First-principles data

| Formula | Space group | System | Theory | Remark | Result | experiment |
|---|---|---|---|---|---|---|
| NbSn₃S₃Se₅ | Pm | - | r²SCAN+rVV10 | - | volume 25.0 Å³/atom | - |
| HfTa₃Si₂Ge₂ | Pm | - | DFT-PBEsol | - | volume 16.1 Å³/atom | - |
| Ta₅Mo₃ | P4/mmm | - | PET-OMat-S (machine-learned potential) | - | shear modulus (Hill average) 55.82 GPa; Young's modulus (Hill average) 154.0 GPa; elastic constant C11 326.4 GPa; elastic constant C12 154.7 GPa; elastic constant C13 156.8 GPa; elastic constant C33 321.8 GPa | - |
| Ga₂Te₅ | C2/m | - | MACE-MPA-0 (machine-learned potential) | doubtful: it relaxed to a cell whose proportions differ from the given one's by over 8% | shear modulus (Hill average) 9.41 GPa; Young's modulus (Hill average) 25.45 GPa; Poisson's ratio (Hill average) 0.352; longitudinal speed of sound in a polycrystal 2.681 km/s; transverse speed of sound in a polycrystal 1.280 km/s; elastic Debye temperature 134.9 K | - |
| L12 Pd3Sn | Pm-3m | -1.5% biaxial strain in the (111) plane | DFT-r2SCAN | - | volume 15.8 Å³/atom | unstrained Pd3Sn (Pm-3m): volume = 15.71 Å³/atom (diffraction) |
| B2 RhFe | Pm3̄m | - | WC | - | net moment 2.10 μB/atom | saturation moment per atom = 1.85 μB (CsCl-type, polycrystal, 52.0 at.% Rh; high-temperature ferromagnetic phase, extrapolated to 0 K, magnetization) |
| MgV2O6 | C2/m | - | SCAN | doubtful: this method may have relaxed the cell to another structure than the given one | volume 12.8 Å³/atom | volume = 11.28 Å³/atom (diffraction) |
| Nb₆AlGaC₂ | Amm2 | (010)-plane biaxial strain: +1% | PET-OMat-S (machine-learned potential) | - | energy relative to the unstrained cell 2.116 meV/atom; mean in-plane stress, positive in tension 2.218 GPa | - |
| Nb₂Mo₅Co | Pmmm | - | HISS | - | net moment 0.22 μB/atom | - |
| ScBiTe | P4/nmm | - | SCAN+rVV10 | - | energy of formation -0.85 eV/atom | - |
| SiH₄ | C2/c | - | evGW0@PBEsol | - | theoretical smallest direct gap 9.869 eV | - |
| NaPbCoH6 | F-43m | - | B3PW91 | - | theoretical band gap 3.09 eV | - |
| Zn7S3Se4 | Imm2 | - | DFT-PBEsol | - | mean electron mass 0.12 m_e | - |
| Mg₃Hg₂Se₅ | I4̄m2 | (001)-plane biaxial strain: -0.75% | MACE-MPA-0 (machine-learned potential) | - | energy relative to the unstrained cell 0.407 meV/atom; mean in-plane stress, positive in tension -0.305 GPa | - |
| CdY₂Cu₂ | P4/mbm | in the unit cell of MgY₂Cu₂ | DFT-r2SCAN | - | density of states within about 0.2 eV of the Fermi level 0.885 states/eV per atom | - |
| C₂N₄O₄Te₃ | C2/c | - | HSE06+D3 | - | shortest distance from N to its first shell of neighbours 1.226 Å; longest distance from N to its first shell of neighbours 1.898 Å | - |
| Ta₆Mo | I4/mmm | P = 3 GPa | DFT-r2SCAN | - | volume 17.5 Å³/atom | - |
| SrYFe₂O₅ | P4/mmm | - | PET-OMat-S (machine-learned potential) | - | volume 12.9 Å³/atom | - |
| YTiNbIr₂ | I4̄m2 | - | TM | - | volume 19.6 Å³/atom | - |
| C₁₈H₁₀Cl₂O₂Se₂ | P2₁/c | - | DFT (LDA) | - | hole mass (harmonic mean over directions) 2.136 m_e | - |
| LuNiIn₂ | Cmcm | +2.4% biaxial (001) strain at constant perpendicular cell length | DFT-r2SCAN | - | mean distance to the nearest neighbour 2.726 Å; shortest distance from In to its first shell of neighbours 2.660 Å; longest distance from In to its first shell of neighbours 3.432 Å | - |
| V₃HgN₂ | P6₃/mmc | - | TASK | - | density of states within about 0.4 eV of the Fermi level 0.673 states/eV per atom | - |
| K₂CdGeO₄ | I4̄ | - | DFT-r2SCAN | - | bulk modulus 53 GPa | - |
| LaCuZnGe₂ | I4̄m2 | - | DFT-PBEsol | without LO-TO splitting | top optical phonon 239 cm-1 | - |